{"compound": "CdHg3S4", "space_group": "R3m, no. 160", "method": "PET-MAD-S 1.6+D3(BJ) (machine-learned potential)", "volume [Å³ per atom]": 25.5}
{"compound": "SSeTe2Zn4", "space_group": "Cm, no. 8", "method": "optB88-vdW", "volume [Å³ per atom]": 25.2}
{"compound": "Hg5Se4Te", "space_group": "R3m, no. 160", "system": "-1.5% isotropic strain within the (0001) plane", "method": "SOGGA11", "volume [Å³ per atom]": 33.1}
{"compound": "Ta2W3", "space_group": "R-3m, no. 166", "method": "EAM (force field)", "volume [Å³ per atom]": 16.6}
{"compound": "CoNbPtRu", "space_group": "Pmmm, no. 47", "system": "+1.5% isotropic strain within the (001) plane", "method": "GGA-PBEsol", "volume [Å³ per atom]": 13.9}
{"compound": "rhombohedral GaLaO3", "system": "at p = 3 GPa", "method": "r²SCAN", "volume [Å³ per atom]": 11.7, "lab value": "GaLaO3 (R-3c) at ambient pressure: volume 11.91 Å³/atom (diffraction)"}
{"compound": "AgNi3SbSn2", "space_group": "Cm, no. 8", "system": "+1.5% isotropic strain within the (100) plane", "method": "MACE-MPA-0 (machine-learned potential)", "volume [Å³ per atom]": 18.0}
{"compound": "GaU", "space_group": "P-6m2, no. 187", "method": "r²SCAN", "remark": "doubtful", "volume [Å³ per atom]": 19.5, "lab value": "GaU (Cmcm): volume 21.03 Å³/atom (diffraction)"}
{"compound": "B-type O3Sc2", "space_group": "C2/m, no. 12", "system": "at p = 1.5 GPa", "method": "HSE12s", "volume [Å³ per atom]": 10.8, "lab value": "O3Sc2 (Ia-3) at ambient pressure: volume 11.96 Å³/atom (diffraction)"}
{"compound": "ε-OTi", "system": "-0.75% isotropic strain within the (0001) plane", "method": "HSE", "volume [Å³ per atom]": 10.0, "lab value": "unstrained OTi (Fm-3m): volume 9.89 Å³/atom (diffraction)"}
{"compound": "MoNi3", "space_group": "P6_3/mmc, no. 194", "method": "EAM (force field)", "volume [Å³ per atom]": 11.9, "lab value": "MoNi3 (Pmmn): volume 11.90 Å³/atom (diffraction)"}
{"compound": "CdCoSc3", "space_group": "P6_3/mmc, no. 194", "method": "GGA-PBEsol", "volume [Å³ per atom]": 20.3}
{"compound": "AlCV2 MAX phase", "system": "-0.8% isotropic strain within the (11-20) plane", "method": "GGA-PBEsol", "volume [Å³ per atom]": 11.6}
{"compound": "Hf3NiRu2", "space_group": "I4/mmm, no. 139", "system": "I4/mmm ordering, 67% unlike pairs", "method": "r²SCAN", "volume [Å³ per atom]": 16.6}
{"compound": "hexagonal Ge3Mn5", "method": "CHGNet 0.3.0 (machine-learned potential)", "volume [Å³ per atom]": 13.8}
{"compound": "Mo4Ge3Sn", "space_group": "Amm2", "system": "at 1 GPa", "method": "MACE-MPA-0 (machine-learned potential)", "volume [Å³ per atom]": 19.1}
{"compound": "P4Sn3", "space_group": "P-43m, no. 215", "method": "PET-OMAD-S+D3(BJ) (machine-learned potential)", "volume [Å³ per atom]": 23.2}
{"compound": "nevskite (BiSe)", "space_group": "P-3m1", "system": "-0.75% uniaxial strain along [1-100]", "method": "vdW-DF3-opt1", "volume [Å³ per atom]": 29.2, "lab value": "unstrained BiSe (Fm-3m): volume 26.87 Å³/atom (diffraction)"}
{"compound": "bcc Ge", "method": "GFN1-xTB (tight binding)", "volume [Å³ per atom]": 18.4, "lab value": "Ge (Fd-3m): volume 22.63 Å³/atom (diffraction)"}
{"compound": "HfIrPd", "space_group": "Cmcm, no. 63", "method": "OFR2", "volume [Å³ per atom]": 16.6}
{"compound": "Ba2IrS6Zn", "space_group": "Fm-3m, no. 225", "method": "SCAN+rVV10", "volume [Å³ per atom]": 21.9}
{"compound": "CKN5O2", "space_group": "Cc, no. 9", "system": "-0.5% isotropic strain within the (001) plane", "method": "HSE", "volume [Å³ per atom]": 14.6}
{"compound": "Mo2Re2SSe7", "space_group": "Cm, no. 8", "system": "-1.6% strain applied along the [001] axis", "method": "r²SCAN+D3(BJ)", "volume [Å³ per atom]": 19.9}
{"compound": "CrPd5Te", "space_group": "P4/mmm, no. 123", "system": "at p = 16 GPa", "method": "r²SCAN", "volume [Å³ per atom]": 15.5}
{"compound": "LuOPV", "space_group": "Pmma, no. 51", "system": "+1% isotropic strain within the (100) plane", "method": "HSEsol", "volume [Å³ per atom]": 16.9}
{"compound": "Ba2CaAs2", "space_group": "Ibam", "method": "r²SCAN", "volume [Å³ per atom]": 35.9}
{"compound": "UNi2P2", "space_group": "I4/mmm", "system": "+1.5% uniaxial strain along [110]", "method": "GGA-PBEsol", "volume [Å³ per atom]": 13.6}
{"compound": "GeSn", "space_group": "P6_3mc, no. 186", "method": "SCAN", "volume [Å³ per atom]": 28.8}
{"compound": "Ag3AuBa2Ge4", "space_group": "P-4m2, no. 115", "system": "at p = 6 GPa", "method": "r²SCAN", "volume [Å³ per atom]": 21.4}
{"compound": "Mn2AlB2 MAB phase", "space_group": "Cmmm", "system": "+2.4% biaxial strain in the (001) plane", "method": "GGA-PBEsol", "volume [Å³ per atom]": 9.2, "lab value": "unstrained Mn2AlB2 (Cmmm): volume 9.35 Å³/atom (diffraction)"}
{"compound": "SeSn6Te", "space_group": "Pmm2, no. 25", "method": "PET-OMAD-S (machine-learned potential)", "volume [Å³ per atom]": 27.7}
{"compound": "SiO2", "space_group": "Ia-3d", "system": "+0.75% biaxial strain in the (111) plane", "method": "PET-OMAD-S (machine-learned potential)", "volume [Å³ per atom]": 17.6, "lab value": "unstrained SiO2 (P3121): volume 12.58 Å³/atom (diffraction)"}